DFT results

compound	space group	case	method	remark	result	observed
IrRuO4	I4_1md, No. 109	(110) surface, 11.2 Å film	HSEsol+SOC	-	vacuum work function 6.29 eV	-
Al8Mo2Ti	Cm, No. 8	neutral Al vacancy (site 3 of 8), 33-atom cell	HSE	-	D(E) averaged from about 0.4 eV below to about 0.4 eV above E_F 0.288 states/eV per atom	-
Pb2SnS3	Pmmn	(010) surface, 12.4 Å film	HSE	-	surface energy 0.16 J/m^2	-
InPd2Y2	P4/mbm, No. 127	(100) surface, 3.8 Å film	r²SCAN	-	vacuum work function 3.22 eV	-
In4Cu4Se5S3	Imm2, No. 44	-	r2SCAN+D3(BJ)	-	calculated VBM–CBM gap 0.16 eV	-
ZnAg4Ca5	P4/mmm, No. 123	(101) surface, 3.6 Å film	HSE	-	calculated VBM–CBM gap 0.00 eV	-
CuKS	P6_3/mmc, No. 194	-	HSE	-	calculated largest energy gap near the Fermi level 1.662 eV; calculated energy of the lowest unoccupied state relative to the highest occupied state 1.662 eV	-
Pd3W	I4/mmm, No. 139	(100) surface, 5.8 Å film	TM	-	D(E) averaged from about 0.2 eV below to about 0.2 eV above E_F 1.103 states/eV per atom	-
SnHfS2Se2	C2, No. 5	neutral S vacancy (2-fold site), 24-atom cell	GGA-PBEsol	-	D(E) averaged from about 0.4 eV below to about 0.4 eV above E_F 0.201 states/eV per atom	-
Ga6NSb2PAs2	Pm, No. 6	-	SOGGA	-	calculated VBM–CBM gap 0.00 eV	-
Al4InPAs4	Imm2, No. 44	substitutional Mg impurity at the Al site (site 2 of 4), 1 in 20	GGA-PBEsol	-	substitutional energy 0.80 eV	-
CuSi2P3	Cm, No. 8	-	SOGGA	-	volume per atom 17.5 Å3/atom	-
In8Te3Se2S3	Cm, No. 8	neutral Se vacancy (site 1 of 2), 48-atom cell	HSE12s	-	D(E) averaged from about 0.4 eV below to about 0.4 eV above E_F 0.258 states/eV per atom	-
PdNi2Al3	P4/mmm	(101) surface, 11.1 Å film	HISS	-	calculated VBM–CBM gap 0.00 eV	-
CaSn2O3	Pnma	-	MS0	-	m_h* (harmonic average over directions) 1.112 mₑ	-
Pt5YAs	P4/mmm, No. 123	neutral Y vacancy, 28-atom cell	HSE	-	D(E) averaged from about 0.4 eV below to about 0.4 eV above E_F 0.238 states/eV per atom	-
AlCu2Pt2	R-3m, No. 166	-	HSEsol	-	D(E) averaged from about 0.4 eV below to about 0.4 eV above E_F 0.425 states/eV per atom	-
Rh3InGaS2	R-3m	-	PET-OMat-S (machine-learned potential)	-	formation energy -0.52 eV atom⁻¹	-
Ba6NO3F2	C2/m, No. 12	(010) surface, 17.6 Å film	vdW-DF-C09	doubtful: it includes the strain energy of another functional's geometry	surface energy 0.83 J/m^2	-
ZnHgMgS3	C2, No. 5	substitutional Sb impurity at the Hg site, 1 in 5	r²SCAN	-	substitutional energy 1.73 eV	-
CaP	P-62m	-	HSE	-	calculated largest energy gap near the Fermi level 1.006 eV; calculated energy of the lowest unoccupied state relative to the highest occupied state 1.006 eV	-
In2AsSb	P4/nmm, No. 129	(101) surface, 8.5 Å film	r2SCAN+D3(BJ)	-	calculated VBM–CBM gap 0.00 eV	InAs0.50Sb0.50 (alloy, zinc blende, F-43m): band gap = 0.11 eV (film, 5 K, magneto-infrared transmission)
WAl5	P6322	-	GGA-PBEsol	-	D(E) averaged from about 0.4 eV below to about 0.4 eV above E_F 0.177 states/eV per atom	-
TlScFr2Br6	Fm-3m, No. 225	neutral Sc-on-Br antisite, 30-atom cell	RS-DDH	-	calculated largest energy gap near the Fermi level 2.170 eV; calculated energy of the lowest unoccupied state relative to the highest occupied state 1.719 eV; net spin magnetic moment per cell 4 Bohr magnetons; maximum site-projected spin moment 1.093 Bohr magnetons	-
Al8AgY2	P4/mmm, No. 123	neutral Ag-on-Al antisite (site 3 of 3), 33-atom cell	GGA-PBEsol	-	D(E) averaged from about 0.4 eV below to about 0.4 eV above E_F 0.308 states/eV per atom	-
HfO	P-62m, No. 189	-	SCAN+rVV10	-	calculated VBM–CBM gap 0.00 eV	-
In8PAs3Sb4	R3m, No. 160	neutral interstitial P, 48-atom cell	HSE	doubtful: the k-mesh, or the interpolation on it, may be too coarse	calculated energy of the lowest unoccupied state relative to the highest occupied state 0.000 eV	-
Pd3Se2	Cmcm, No. 63	(100) surface, 3.6 Å film	HSE	doubtful: it includes the strain energy of another functional's geometry	surface energy 0.12 J/m^2	-
Zn4Mg3O7	C2, No. 5	neutral Mg vacancy (site 2 of 2), 28-atom cell, from the pure elements	GGA-PBEsol	-	formation enthalpy 8.22 eV	-
TaSc8SbS4	Amm2, No. 38	-	rev-vdW-DF2	doubtful: it includes the strain energy of another functional's geometry	formation energy -1.24 eV atom⁻¹	-
Sc3PdGe3	C2/m	(100) surface, 9.5 Å film	r²SCAN	-	surface energy 1.51 J/m^2	-
AgTeI	C2/m, No. 12	(110) surface, 11.7 Å film	r²SCAN	-	surface energy 0.30 J/m^2	-